orthorhombic Ca$_{2}$Pt$_{3}$ZnSi$_{4}$ (C222, No. 21), substitutional Ge on the Si site (Ge$_{\mathrm{Si}}$) (site 1 of 3), substitution level 1/12; r2SCAN; a-axis lattice constant: 5.882 Å; lattice parameter b: 5.903 Å; c: 10.10 Å; ⟨d$_{NN}$⟩ (dopant site, 4-fold coordination): 2.490 Å; change in cell volume per atom: 0.684 %
monoclinic LuTaO$_{4}$ (P2$_{1}$/c, No. 14), substitutional Nb on the Ta site (Nb$_{\mathrm{Ta}}$), substitution level 1/8; r2SCAN; a-axis lattice constant: 7.471 Å; lattice parameter b: 5.240 Å; c: 7.484 Å; ⟨d$_{NN}$⟩ (dopant site, 6-fold coordination): 1.994 Å; change in cell volume per atom: -0.110 %
tetragonal NiIn$_{3}$ (P4$_{2}$/mnm, No. 136); r2SCAN; a-axis lattice constant: 6.824 Å; c: 7.255 Å
monoclinic Ag$_{2}$GaS$_{3}$ (Cc, No. 9), substitutional As on the S site (As$_{\mathrm{S}}$) (site 3 of 3), substitution level 1/24; r2SCAN; a-axis lattice constant: 6.798 Å; lattice parameter b: 12.15 Å; c: 6.712 Å; ⟨d$_{NN}$⟩ (dopant site, 4-fold coordination): 2.505 Å; change in cell volume per atom: 0.388 %
monoclinic Bi$_{4}$S$_{5}$Se (C2/m, No. 12); r2SCAN; a-axis lattice constant: 17.79 Å; lattice parameter b: 4.083 Å; c: 8.276 Å; ρ: 6.103 g/cm3; mean distance to the closest neighbouring atom: 2.681 Å; conventional unit-cell parameter β: 103.3 °
NaMnSi$_{2}$O$_{6}$ clinopyroxene, substitutional Ni on the Mn site (Ni$_{\mathrm{Mn}}$), substitution level 1/4; HSE06; a-axis lattice constant: 9.623 Å; lattice parameter b: 8.759 Å; c: 5.297 Å; ⟨d$_{NN}$⟩ (dopant site, 6-fold coordination): 2.085 Å; change in cell volume per atom: -0.357 %
tetragonal Cu$_{2}$ZnSnS$_{4}$ (I$\bar{4}$, No. 82), substitutional I on the S site (I$_{\mathrm{S}}$), substitution level 1/16; r2SCAN; a-axis lattice constant: 5.462 Å; c: 10.97 Å; ⟨d$_{NN}$⟩ (dopant site, 4-fold coordination): 2.826 Å; change in cell volume per atom: 3.173 %
monoclinic Pd$_{2}$AsTe (P2$_{1}$/c, No. 14), substitutional Ge on the As site (Ge$_{\mathrm{As}}$), substitution level 1/8; r2SCAN; a-axis lattice constant: 8.216 Å; lattice parameter b: 6.559 Å; c: 5.887 Å; ⟨d$_{NN}$⟩ (dopant site, 7-fold coordination): 2.631 Å; change in cell volume per atom: -0.231 %
Zr2RhAu6 (C2/m); r2SCAN; a-axis lattice constant: 13.21 Å; lattice parameter b: 3.829 Å; c: 6.884 Å; ρ: 15.20 g/cm3; mean distance to the closest neighbouring atom: 2.798 Å; conventional unit-cell parameter β: 113.0 °
rocksalt NpP, substitutional Se on the P site (Se$_{\mathrm{P}}$), 25% Se doping; PBEsol; a-axis lattice constant: 5.569 Å; ⟨d$_{NN}$⟩ (dopant site, 6-fold coordination): 2.784 Å; change in cell volume per atom: 2.566 %
wurtzite-stannite Ag$_{2}$HgSnSe$_{4}$, substitutional Pb on the Sn site (Pb$_{\mathrm{Sn}}$), substitution level 1/4; r2SCAN; a-axis lattice constant: 8.502 Å; lattice parameter b: 7.510 Å; c: 7.112 Å; ⟨d$_{NN}$⟩ (dopant site, 4-fold coordination): 2.675 Å; change in cell volume per atom: 0.710 %
orthorhombic BaMg$_{2}$O$_{3}$ (Immm, No. 71); r2SCAN; a-axis lattice constant: 3.592 Å; lattice parameter b: 4.175 Å; c: 10.58 Å
UNiGa5 (P4/mmm); PBEsol (remark: not the ground state); a-axis lattice constant: 4.179 Å; c: 6.688 Å; vs experimental value: a = 4.231, c = 6.774 Å (diffraction)
tetragonal La$_{2}$Rh$_{4}$ZnGe$_{3}$ (P$\bar{4}$m2, No. 115); r2SCAN; a-axis lattice constant: 4.254 Å; c: 10.24 Å
monoclinic YScIn$_{2}$N$_{4}$ (P2$_{1}$/m, No. 11), substitutional Sr on the Y site (Sr$_{\mathrm{Y}}$), substitution level 1/4; r2SCAN; a-axis lattice constant: 5.716 Å; lattice parameter b: 3.331 Å; c: 11.06 Å; ⟨d$_{NN}$⟩ (dopant site, 6-fold coordination): 2.498 Å; change in cell volume per atom: 1.232 %
monoclinic Ca$_{2}$Ta$_{2}$O$_{7}$ (C2/m, No. 12); HSE06; a-axis lattice constant: 6.680 Å; lattice parameter b: 9.750 Å; c: 5.535 Å; ρ: 5.194 g/cm3; mean distance to the closest neighbouring atom: 1.939 Å; conventional unit-cell parameter β: 100.7 °